## trigonal Cu₂SnBi [P3m1, trigonal]
r2SCAN meta-GGA results
unit-cell parameter a: 4.250 angstrom
c: 20.48 angstrom
mass density: 9.429 g/cm3
average nearest-neighbour interatomic distance: 2.640 angstrom

## tetragonal BaPbTa₂O₆ [P4/mmm, tetragonal]
MACE-MPA-0 (machine-learned potential) results
mean atomic volume: 14.0 Å³ per atom

## tetragonal Sc₄Sb₂PSe [P4/mmm, tetragonal]
r2SCAN meta-GGA results
formation energy: -1.40 eV/atom

## rhombohedral LaH₂Br [R3̄m, rhombohedral], on the lattice of LaH2I
r2SCAN+D3(BJ) results
second-order elastic constant C44: -2.37 GPa

## Cs2SnClBr5 [I4mm]
GGA-PBEsol results
mean atomic volume: 34.5 Å³ per atom

## Sc2Ga4AlInO12 [C2], +2% uniaxial strain along [100]
GGA-PBEsol results
mean atomic volume: 11.4 Å³ per atom

## orthorhombic C₃H₅Br₅NNb [Pna2₁, orthorhombic]
DFT-LDA results
remark: doubtful
hole effective mass (harmonic mean over directions): 4.572 m_0

## monoclinic Cu₃Pd₃In₂SnSb [Pm, monoclinic], +0.5% biaxial strain in the (001) plane
r2SCAN meta-GGA results
electronic DOS in a window of about ±0.2 eV centered on the Fermi energy: 0.270 states/eV per atom
mean in-plane normal stress in the tension-positive convention: 0.900 GPa

## monoclinic SbS₂ [C2/m, monoclinic], -3% biaxial strain in the (001) plane
DFT-LDA results
CBM effective mass: 0.31 m_0

## tetragonal B₂PN [I4̄2d, tetragonal]
r2SCAN meta-GGA results
bulk elastic modulus: 243 GPa

## orthorhombic Co₂Au₅Si [Pbam, orthorhombic]
optB86b-vdW results
remark: doubtful: it includes the strain energy of another functional's geometry
formation energy: 0.09 eV/atom

## Sn2SeTe [Pmn21]
GW (G₀W₀@PBEsol) results
calculated direct gap Eg,dir: 0.984 eV

## orthorhombic ordered HgGeSe₀.₅S₀.₅ [Fmm2, orthorhombic]
r2SCAN meta-GGA results
remark: doubtful: it includes the strain energy of another functional's geometry
formation energy: -0.10 eV/atom

## monoclinic Co₂NiPd [P2₁/m, monoclinic], on the lattice of Co2NiCu
GGA-PBEsol results
average nearest-neighbour interatomic distance: 2.403 angstrom
mean distance between the palladium site and the 12 closest atoms: 2.483 angstrom

## Ba2ZrNbO6 [P4/mmm]
SevenNet-l3i5 (machine-learned potential) results
mean atomic volume: 14.9 Å³ per atom

## P [Pa-3], at 3 GPa
DFT-LDA results
mean atomic volume: 13.7 Å³ per atom
measured: P (Cmce) at ambient pressure: volume = 19.03 Å³/atom (293 K, diffraction)

## tetragonal AgCa₂AlTe₄ [I4̄2m, tetragonal]
vdW-DF-cx results
CBM effective mass: 0.20 m_0

## rhombohedral MgHg₅Se₆ [R32, rhombohedral]
LAK results
remark: doubtful: the gap is so narrow that the bands may be crossed or inverted
calculated direct gap Eg,dir: 0.121 eV

## triclinic SrMg₃PbN₄ [P1, triclinic], P1 order with 46% unlike pairs
PET-MAD-S 1.6+D3(BJ) (machine-learned potential) results
formation energy: -0.60 eV/atom

## monoclinic Cd₃S₂Te [Cm, monoclinic], +4.5% biaxial strain in the (001) plane
GGA-PBEsol results
remark: doubtful: two programs disagree under PBEsol
energy relative to the unstrained structure: 27.97 meV/atom

## triclinic ordered Ga₀.₃₇₅Al₀.₆₂₅N [P1, triclinic], P1 order with 50% unlike pairs
GGA-PBEsol results
formation energy: -1.18 eV/atom

## Y5Ga3N8 [C222], on the lattice of Sc5Ga3N8
r2SCAN meta-GGA results
CBM effective mass: 0.35 m_0

## trigonal Fe₂Co [P3̄m1, trigonal], +2.4% biaxial strain in the (0001) plane
WC results
electronic DOS in a window of about ±0.2 eV centered on the Fermi energy: 0.675 states/eV per atom
mean carrier speed at the Fermi energy: 4.056 10⁵ m/s
DOS spin polarization near EF: -39.13 %
highest spin magnetic moment among all atomic sites: 2.535 μB
MAE (positive for easy axis): 0.043 meV/atom
MAE per unit volume (positive for easy-axis anisotropy): 0.610 MJ/m³

## rhombohedral ordered In₀.₅Ga₂.₅BN₄ [R3m, rhombohedral]
r2SCAN meta-GGA results
hole effective mass (harmonic mean over directions): 0.680 m_0